Simulation summary

## Ba₂CuS₃ (space group P-6)
PBEsol results
volume per atom: 33.9 Å^3/atom

## lanthanum yttriate (space group P-3m1), (10-10) in-plane biaxial strain of +1%
PBEsol results
volume per atom: 14.7 Å^3/atom

## Ga₃AlN₃Sb (space group P3m1), (0001) in-plane biaxial strain of +3%
rev-vdW-DF2 results
DOS within ~0.2 eV of E_F: 0.126 states/eV per atom
strain-induced change in total energy: 23.28 meV atom⁻¹
mean in-plane normal stress in the tension-positive convention: 7.752 GPa

## lithium bismuthate (space group R-3c)
LDA (VWN) results
conduction-band effective mass: 0.53 mₑ

## ordered In₀.₅Ga₀.₅P (space group Pmn2₁), Pm configuration, 50% heteroatomic pairs
SevenNet-0+D3(BJ) (machine-learned potential) results
total energy with respect to the P3m1-ordered phase: -12.42 meV atom⁻¹

## ordered PbTe₀.₅S₀.₅ (space group P4/mmm)
MACE-MPA-0 (machine-learned potential) results
volume per atom: 27.7 Å^3/atom

## cubic strontium titanium trioxide (space group Pm-3m), (001) in-plane biaxial strain of +1%
PBE results
remark: without LO-TO splitting
ω_max(Γ): 508 cm^-1
experiment: unstrained SrTiO3 (cubic perovskite, Pm-3m): highest zone-centre phonon 546.1 cm⁻¹ (single crystal, 300 K, FTIR reflectivity)

## Hf₂VCN₂ (space group I4mm)
SCAN results
remark: not the ground state
magnetic moment per atom: 0.00 μB per atom